Task: estimate the DFT-r2SCAN result for orthorhombic LaPdZn₂ (space group Cmcm, no. 63).
Answer: V/N 19.9 Å3/atom

Task: estimate the DFT-r2SCAN result for tetragonal Sr₂CaZn₄Ga₃ (space group P4̄m2, no. 115).
Answer: V/N 22.5 Å3/atom

Task: estimate the DFT-r2SCAN result for cubic Sr₁₂MgAg₆ (space group Im3̄, no. 204).
Answer: V/N 38.9 Å3/atom

Q: What does DFT-r2SCAN give for CoPt12Cu3 (space group P4/mmm)?
A: The V/N is 14.4 Å3/atom.

Task: estimate the DFT-r2SCAN result for Rb2Pa(PO4)2 (space group P-3).
Answer: V/N 18.6 Å3/atom

Task: estimate the DFT-r2SCAN result for orthorhombic TaV₂Pt (space group Ama2, no. 40).
Answer: V/N 15.1 Å3/atom

Task: estimate the DFT-r2SCAN result for Zn3GaAl3 (space group P63/m).
Answer: V/N 15.6 Å3/atom

Task: estimate the r2SCAN+rVV10 result for monoclinic Ca₃SbP (space group Cm, no. 8).
Answer: V/N 31.0 Å3/atom

Q: What does DFT-r2SCAN give for orthorhombic SnP₂ (space group Cmmm, no. 65)?
A: The V/N is 23.6 Å3/atom.

Q: What does r2SCAN+rVV10 give for Y2Bi4S9 (space group P-3c1)?
A: The V/N is 26.4 Å3/atom.

Task: estimate the DFT-r2SCAN result for trigonal TaV₈W₃ (space group P3m1, no. 156).
Answer: V/N 14.3 Å3/atom

Task: estimate the r2SCAN+rVV10 result for monoclinic CaPb₅Te₆ (space group C2/m, no. 12).
Answer: V/N 33.9 Å3/atom

Q: What does DFT-r2SCAN give for monoclinic NiPd₃Pt₄ (space group C2/m, no. 12)?
A: The V/N is 14.7 Å3/atom.

Q: What does DFT-r2SCAN give for hexagonal SrIr₆Si₄ (space group P6̄m2, no. 187)?
A: The V/N is 14.9 Å3/atom.

Task: estimate the DFT-r2SCAN result for bcc vanadium.
Answer: V/N 13.3 Å3/atom
In the lab, it shows a volume of 13.94 Å³/atom (diffraction).

Q: What does DFT-r2SCAN give for Ca5Cu2Rh2O12 (space group P1)?
A: The V/N is 12.6 Å3/atom.